DFT results

1. Al2 Cu3 Ga1 Se6 (C2, no. 5): rVV10 volume 22.0 Å³ per atom
2. Ca4 S3 (R-3m, no. 166): LDA volume 24.7 Å³ per atom
3. α-cristobalite germanium(IV) oxide: MS2 volume 14.7 Å³ per atom [observed: GeO2 (P42/mnm): volume = 9.26 Å³/atom (diffraction)]
4. Co6 Pt1 Rh1 (P-6m2, no. 187): HSE06 volume 13.0 Å³ per atom
5. Ga2 In1 Te3 (C2/m, no. 12): rev-vdW-DF2 volume 32.2 Å³ per atom
6. B1 carborundum: r2SCAN volume 8.2 Å³ per atom [observed: SiC (R3m): volume = 10.35 Å³/atom (diffraction)]
7. hexagonal titanium diboride: r²SCAN+rVV10 volume 8.5 Å³ per atom [observed: volume = 8.55 Å³/atom (diffraction)]
8. Cr2 Fe1 O6 Sn1 (R3, no. 146): SevenNet-0 (machine-learned potential) volume 11.2 Å³ per atom
9. Cd3 S2 Te1 (Cm, no. 8), Cm-type ordering: HSE06 volume 28.5 Å³ per atom
10. Rh3PtAl4 (Pmmm): HSE06 volume 13.4 Å³ per atom
11. Ba2 Cu1 Pt1 (R3m, no. 160): LDA volume 33.3 Å³ per atom
12. Co5 Mo1 Ta1 W1 (Amm2, no. 38): r2SCAN (remark: doubtful) volume 12.5 Å³ per atom
13. hcp krypton, pressurized to 1.5 GPa: HSE06+D3 volume 40.2 Å³ per atom
14. Ag5 Ge1 (Amm2, no. 38): PET-MAD-S 1.6 (machine-learned potential) volume 17.4 Å³ per atom
15. Au3 Pt2 Y3 (P-62m, no. 189): PBEsol volume 20.7 Å³ per atom
16. ZrGe2 (zirconium digermanide) (I4/mmm, no. 139): PBEsol volume 17.7 Å³ per atom [observed: ZrGe2 (Cmcm): volume = 17.78 Å³/atom (diffraction)]